Calculations on rock salt InN with DFT (LDA) yield a volume of 12.2 Å³ per atom. As measured, InN (P63mc) has a volume of 15.39 Å³/atom (diffraction).
Calculations on Hg4S3Te (space group P-4m2) (P-4m2 order) with DFT (LDA) yield a volume of 26.9 Å³ per atom.